Calculated properties

Crystal & Symmetry & Case & Theory & Remark & Result & lab value \\
\hline
Gd2 P1 Se1 & R$\bar{3}$m & +0.5% biaxial strain parallel to (0001) & PBE & doubtful & electronic density of states near the Fermi level (within about 0.2 eV) 0.539 states/eV per atom & - \\
La1 N1 Sc3 & Pm$\bar{3}$m & - & WC & without LO-TO splitting & highest-frequency Γ mode without LO–TO splitting 297 cm^-1 & - \\
Mo1 Re1 Te4 & P$\bar{6}$m2 & - & LDA & - & total magnetic moment per atom 0.0 μ_B/atom & - \\
19H-carborundum & - & -1.5% biaxial strain parallel to (0001) & Tersoff (force field) & - & energy difference ΔE with respect to the unstrained lattice 8.903 meV atom⁻¹; mean in-plane normal stress in the tension-positive convention -9.422 GPa & - \\
Ge1 S4 Sb2 & - & two-dimensional structure & PBE & doubtful: the gap is so narrow that the bands may be crossed or inverted & calculated minimum direct band gap 0.352 eV & - \\
Se2 Te1 Zn3 & Imm2 & - & LDA & - & hole conductivity effective mass (directional harmonic mean) 0.195 m₀ & - \\
Nb3 Pb1 & Pm$\bar{3}$m & - & PBEsol & - & ρ 10.86 g/cm3; mean nearest-neighbour (NN) spacing 2.973 angstrom; lattice parameter a 4.204 angstrom; average of the 12 shortest interatomic distances from the Pb site 2.973 angstrom & - \\
BaGa5 & P6/mmm & - & PBEsol & - & atomic volume 22 Å³/atom & - \\
Se1 Te2 Zn3 & Imm2 & - & LDA & - & calculated energy band gap 0.8 eV & - \\
Mo3 S8 Ta1 & P$\bar{6}$m2 & - & LDA & - & electronic density of states near the Fermi level (within about 0.4 eV) 0.186 states/eV per atom & - \\
Lu2CuS4 & I4/mmm & - & PBEsol & - & atomic volume 19 Å³/atom & - \\
Na2 Pd3 Se4 & Fddd & - & RPBE & - & calculated minimum direct band gap 0.694 eV & - \\
Bi1 Cl12 Cs4 Nb1 & R$\bar{3}$m & - & PBE+D3(BJ) & - & atomic volume 33 Å³/atom & - \\
orthorhombic BaBr2 & Pnma & - & PBEsol & - & lattice parameter a 8.155 angstrom; cell length b 4.900 angstrom; c-axis lattice parameter 9.831 angstrom; ρ 5.024 g/cm3; mean nearest-neighbour (NN) spacing 3.237 angstrom; minimum first-shell distance around Ba 3.183 angstrom & a = 8.276, b = 4.956, c = 9.919 Å (quoted from Brackett et al., on the paper's own axes), density = 4.781 g/cm³ (C23) \\
wurtzite zinc monoselenide & P6$_{3}$mc & - & PBEsol & doubtful & bulk modulus K 69 GPa & ZnSe (F-43m): bulk modulus = 62.5 GPa \\
YScAl2N4 & Pmm2 & - & PBE & - & m$_{e}$* 0.37 m₀ & - \\
B4 Fe3 Ni1 & Pm & - & PET-OMat-S (machine-learned potential) & - & bulk modulus K 258 GPa & - \\
silicon(IV) oxide & Pna2$_{1}$ & - & vdW-DF2 & - & m$_{e}$* 0.55 m₀ & SiO2 (amorphous): electron mass = 0.5 m_e (film, tunnelling effective mass, thermally grown thin oxide, Fowler-Nordheim tunnelling) \\
N3 Nb1 Ti2 & Immm & +0.75% biaxial strain parallel to (001) & PBEsol & - & calculated energy band gap 0.0 eV & - \\
Mo1 Si1 V1 & P$\bar{6}$2m & at a pressure of 3 GPa & PBE & - & calculated energy band gap 0.0 eV & - \\
HfTiB2 & Pmc21 & +1% uniaxial strain along [100] & PBEsol & - & electronic density of states near the Fermi level (within about 0.2 eV) 0.501 states/eV per atom; energy difference ΔE with respect to the unstrained lattice 1.684 meV atom⁻¹; uniaxial stress (tension positive) 4.668 GPa & - \\
rock salt lead monotelluride & Fm$\bar{3}$m & - & r²SCAN & - & modulus of rigidity (Hill average) 26.42 GPa; Hill Young's modulus E$_{H}$ 65.93 GPa; elastic constant C$_{11}$ 117.9 GPa; elastic constant C$_{12}$ 6.41 GPa; elastic constant C$_{44}$ 15.19 GPa & shear modulus = 21.1 GPa (300 K, ultrasonic pulse-echo), Young's modulus = 54.1 GPa (rock salt, ultrasonic sound velocity), C11 = 107.95 GPa (altaite, 298 K), C12 = 8 GPa (cubic), C44 = 13 GPa (rock salt, 300 K) \\
molybdenum(IV) telluride & - & two-dimensional structure & PBE & - & ionization energy 4.8 eV & - \\
ordered Hg$_{0.625}$Zn$_{0.375}$S$_{0.5}$Se$_{0.5}$ & Cm & - & PET-MAD-S 1.6 (machine-learned potential) & - & modulus of rigidity (Hill average) 17.36 GPa; Hill Young's modulus E$_{H}$ 47.10 GPa; Poisson's ratio ν$_{H}$ in the Hill approximation 0.357; longitudinal sound speed in the polycrystalline material 3.392 km s⁻¹; v$_{t}$ (polycrystal) 1.602 km s⁻¹; θ$_{D}$^el 183.0 K & - \\
ordered W$_{0.5}$Mo$_{0.5}$O$_{3}$ & C2/m & - & PBE & - & highest Gamma-point phonon wavenumber of the calculated cell 1001 cm^-1; relative energy E$_{rel}$ with Cmm2 (form 1) taken as zero 59.40 meV atom⁻¹ & - \\
Mg1 Pb4 S1 Se4 & I4mm & (110) plane strained biaxially by +2.4%, remaining dimensions unchanged & PBE & - & hole conductivity effective mass (directional harmonic mean) 0.242 m₀; energy difference ΔE with respect to the unstrained lattice 9.559 meV atom⁻¹; mean in-plane normal stress in the tension-positive convention 2.052 GPa & - \\
Ag1 F2 Li1 & Cm & - & PET-MAD-S 1.6 (machine-learned potential) & - & formation energy -2.1 eV per atom & - \\
antiperovskite MgCCo3 & Pm-3m & no spin & PBE & - & calculated energy band gap 0.0 eV & - \\
Mo3Ag & P2/m & -1.5% uniaxial strain along [100] & PET-MAD-S 1.6 (machine-learned potential) & - & atomic volume 16 Å³/atom & - \\
ordered Sn$_{0.5}$Ge$_{0.5}$Te$_{2}$ & - & two-dimensional structure & PBEsol & - & work function 5.0 eV & - \\
CaCdC2O6 & R-3 & +1.5% biaxial strain in the (10-10) plane & LDA & - & calculated energy band gap 3.3 eV & - \\
Nb2CO & P3m1 & - & WC & - & calculated energy band gap 0.0 eV & - \\